Simulation summary

| Crystal | Space group | Case | Theory | Remark | Result | measured |
|---|---|---|---|---|---|---|
| antiperovskite Sr3PbO (210) | Pm-3m, #221 | - | DFT (r2SCAN) | - | γ_surf 0.8 J/m2 | - |
| Mg3TeO6 | R3, #146 | - | DFT (r2SCAN) | - | STH binding energy 0.98 eV; ε_STH − ε_VBM 2.34 eV; depth of the small hole polaron state localised on oxygen 2.34 eV | - |
| Ca2CuGa intermetallic | P2_1/m, #11 | - | DFT-PBEsol | - | mean atomic volume 24 Å³/atom | - |
| Hf2MoIn intermetallic | P4/mmm, #123 | (001) surface | DFT (r2SCAN) | - | r2SCAN-calculated hydrogen adsorption energy ΔE_H -0.89 eV; r2SCAN-calculated nitrogen adsorption energy ΔE_N -2.99 eV; hydrogen adsorption energy minus nitrogen adsorption energy with the r2SCAN meta-GGA functional 2.10 eV | - |
| Hg3BeTe4 (mercury beryllium telluride) | P-43m, #215 | P_i | r2SCAN+rVV10 | - | binding energy Eb of one inserted P atom -2.14 eV; effective volume of one added phosphorus atom 16.6 Å³; ΔM_tot of the cell on adding one P atom 1 Bohr magnetons | - |
| delafossite CuRhO2 (01-12) | R-3m, #166 | - | DFT (r2SCAN) | - | Ead of H2O on a metal(loid) cation -1.09 eV; Ead of NH3 on a metal(loid) cation -1.54 eV; H2O adsorption energy minus NH3 adsorption energy on a metal/metalloid cation 0.45 eV | - |
| RbPt5Ge2 (rubidium platinum germanide) | P4/mmm, #123 | - | DFT (r2SCAN) | - | K0 57 GPa | - |
| Ni2ZnP | Pnma | (001) surface, no spin | DFT (r2SCAN) | - | work function φ 4.7 eV | - |
| Ca3Ga2Sn3O12 | I41/acd | - | r2SCAN, with faces that a learned potential relaxed and DFT didn't | - | nanoparticle formation energy ΔEf at a size of 5 nm, using slab models relaxed only with a machine-learned interatomic potential -2.233 eV atom⁻¹ | - |
| SrYScTe4 (strontium yttrium scandium telluride) | P2/m, #10 | (111) surface | DFT (r2SCAN) | - | VBM depth below vacuum 5.1 eV | - |
| BaCd2 intermetallic | Imma, #74 | - | r2SCAN+rVV10 | - | crystallographic density Dx 6.47 g cm⁻³; E_coh 2.00 eV atom⁻¹; electronic DOS g(EF) 0.563 per eV per atom | - |
| MgNi2Si2 (magnesium nickel silicide) | I4/mmm, #139 | (102) surface, treated as non-magnetic | DFT (r2SCAN) | - | γ_surf 1.4 J/m2 | - |
| orthorhombic perovskite CdSnO3 (140) | - | - | DFT (r2SCAN) | - | γ_surf 1.4 J/m2 | - |
| Ba4PbO6 (barium lead oxide) | R-3c, #167 | - | DFT (r2SCAN) | - | ΔEf -2.4 eV atom⁻¹ | - |
| AgCd2AlTe4 | I-42m | (001) surface, slab: large | the study of adsorption in HSE06+D4 (starting from r2SCAN+rVV10's structures) | - | E_ads of CO (HSE06+D4) -0.21 eV | - |
| A15 Nb3Ir (211) | - | - | DFT (r2SCAN) | - | work function φ 4.0 eV | - |
| spinel HgIn2S4 (100) | - | - | DFT (r2SCAN) | - | γ_surf 0.4 J/m2 | - |
| CoIn24Si23O72 | P312, #149 | - | DFT (r2SCAN) | - | mean atomic volume 13 Å³/atom | - |
| Ca8Ta11SbO38 | P2 | (012) surface | DFT (r2SCAN) | perhaps lowered by a distortion | γ_surf 1.1 J/m2 | - |
| InIrO4 | P21/c | - | DFT (r2SCAN) | - | elongation of the equilibrium crystal shape 1.42; equilibrium crystal shape (ECS) flatness 1.02; relative area of the most exposed facet family in the Wulff construction 56 %; mean surface energy of the equilibrium morphology 1.31 J/m2; formation energy of a 5 nm nanoparticle -1.093 eV atom⁻¹; Wadell sphericity of the Wulff polyhedron 0.88 | - |
| 6H-perovskite Ba3ZnSb2O9 | - | - | DD-r2SCANH with spin-orbit coupling | - | DD-r²SCANH Eg(min. direct) − Eg(fundamental) 0.00 eV | - |
| Ti2VO5 (titanium vanadium oxide) | C2/c, #15 | - | r2SCAN+U+rVV10 | - | crystallographic density Dx 4.43 g cm⁻³; ΔE vs. competing phases 13 meV atom⁻¹ | - |
| Ni3Si (nickel silicide) | I-4, #82 | (101) surface, treated as non-magnetic | DFT (r2SCAN) | - | γ_surf 2.1 J/m2 | - |
| CuHgInTe3 (copper mercury indium telluride) | C222_1, #20 | - | hybrid DFT (HSE06) | - | calculated band gap Eg 0.7 eV | - |
| YCu6Al6 intermetallic | Immm, #71 | - | DFT (r2SCAN) | - | mean energy for a set of vacant lattice sites 1.43 eV | - |
| Th5GeS4 (103) | Immm, #71 | - | DFT (r2SCAN) | - | work function φ 2.8 eV | - |
| BaCu2O2 (barium copper oxide) | I4_1/amd, #141 | - | hybrid DFT (HSE06) | - | mean atomic volume 17 Å³/atom | volume 16.48 Å³/atom (diffraction) |
| Ca2Bi10O17 (calcium bismuth oxide) | P1, #1 | - | r2SCAN+rVV10 | - | net magnetic moment μ 0.0 μB/atom | - |
| MgSnAsP | I212121 | Al on Sn's site | r2SCAN+rVV10, against HSE06's band edges | - | donor energy level below the bottom of the conduction band 1.63 eV; EA − EV 0.09 eV; deepest defect transition level, from the nearer of the VBM and CBM 0.09 eV | - |
| Sc15MgC8 (scandium magnesium carbide) | P3m1, #156 | dilute Mg impurity | DFT (r2SCAN) | - | dopant solution energy 0.78 eV; dopant ΔH_sol at saturation 0.93 eV; impurity relaxation volume Ω_rel -0.9 Å³; vacancy–solute binding energy Eb 0.35 eV | - |
| Y3ZnN | Pnma | (001) surface | DFT (r2SCAN) | - | γ_surf 1.4 J/m2 | - |
| quadruple perovskite SmCu3Mn4O12 | Im-3 | - | DFT (r2SCAN) | 4f moments left out | net magnetic moment μ 0.5 μB/atom | - |